Computed values

| Formula | Symmetry | Case | Functional | Remark | Result | lab value |
|---|---|---|---|---|---|---|
| AlGaN2 | P3m1 | (11-20) surface, 7.9 Å film | GGA-PBEsol | - | calculated band gap 2.13 eV | - |
| GeCr2SiTe6 | R3 | sheet, 1 layer | r²SCAN | doubtful: it includes the strain energy of another functional's geometry | formation energy -0.31 eV/atom | - |
| BaAl4 | I4/mmm | - | r²SCAN+rVV10 | - | density of states within about 0.4 eV of the Fermi level 0.255 states/eV per atom | - |
| CaCuAlSb2 | P3m1 | (11-20) surface, 8.8 Å thick film | GGA-PBEsol | - | calculated band gap 0.48 eV | - |
| In3NPAs | P3m1 | - | GGA-PBEsol | - | calculated gap between filled and empty levels 0.000 eV | - |
| MgAlInTiN4 | P3m1 | neutral Mg vacancy, 32-atom cell | GGA-PBEsol | - | mean outward shift of the defect site's first shell of neighbours 0.028 Å; largest shift of a host atom 0.105 Å | - |
| graphite (carbon) | P6_3/mmc | 2D form, 3L | LDA | doubtful | work function 4.52 eV | C (P63/mmc): work function = 4.8 eV (film, 7 layers, Kelvin probe force microscopy in ultra-high vacuum) |
| rock-salt strontium selenide | Fm-3m | - | GGA-PBE | - | volume 31.3 Å³/atom | volume = 30.23 Å³/atom (diffraction) |
| CsRbPdCl6 | F-43m | neutral missing rubidium atom (v_Rb), calculated in a cell of 36 atoms | r²SCAN | doubtful | net spin moment of the cell 0.998 μB | - |
| TaSi2 | - | (0001) film, about 9 Å thick, with As for the outermost Si | revPBE | - | work function 4.25 eV | - |
| antifluorite lithium selenide | - | (111) surface, 13.7 Å thick film | PET-OMat-S (machine-learned potential) | - | surface energy 0.28 J/m2 | - |
| chalcopyrite copper indium diselenide | I-42d | (110) surface, 6.2 Å thick film | GGA-PBE | - | electron affinity 4.35 eV | CuInSe2 (I-42d): electron affinity = 4.58 eV |
| Sn3S5Se | R3 | 2D form, 1-layer | PBE+D3(BJ) | doubtful | electron affinity 5.24 eV | - |
| LiZnN | F-43m | (110) surface, 10.4 Å film | GGA-PBE | - | surface energy 1.00 J/m2 | - |
| CoMoGe2 | P2_1 | (100) surface, 9.6 Å thick film | GGA-PBE | - | work function 4.58 eV | - |
| ordered Ge0.5Si2.5N4 | Pm | antimony on the silicon site (Sb_Si) (site 5 of 5), Sb doping level: 20% | GGA-PBE | doubtful: the moment doesn't fit the electron count, so bands are partly filled on this k-mesh | net spin moment of the cell 0.777 μB; largest spin moment on one atom 0.198 μB | - |
| Zr2TiSiO8 | I-4m2 | - | GGA-PBEsol | - | calculated widest gap near the Fermi level 3.414 eV; calculated gap between filled and empty levels 3.414 eV | - |
| gold | Fm-3m | substitutional iron atom (Fe_Au), on 1 of 27 sublattice sites | GGA-PBEsol | - | spin polarisation near the Fermi level -31.32 %; net spin moment of the cell 2.531 μB; largest spin moment on one atom 2.972 μB | - |
| antifluorite magnesium stannide | Fm-3m | - | GGA-PBE | - | volume 26.2 Å³/atom | volume = 25.73 Å³/atom (diffraction) |
| wurtzite zinc telluride | - | (10-10) surface, 14.8 Å thick film | PBE+D4 | - | electron affinity 3.42 eV | ZnTe (F-43m): electron affinity = 3.5 eV (300 K) |
| Ga4AlN3P2 | R3m | - | GGA-PBEsol | - | lattice constant a 3.415 Å; lattice constant c 42.62 Å | - |
| Zr2Hf2CN3 | I4/mmm | - | GGA-PBEsol | - | formation energy -1.76 eV/atom | - |
| zinc-blende indium antimonide | F-43m | (110) surface, 11.6 Å thick film | revTPSS | doubtful: it includes the strain energy of another functional's geometry | surface energy 0.38 J/m2 | - |
| BiSbSe2Te | R3m | 2D form, 1-layer | HSE | doubtful | ionization potential 5.97 eV | - |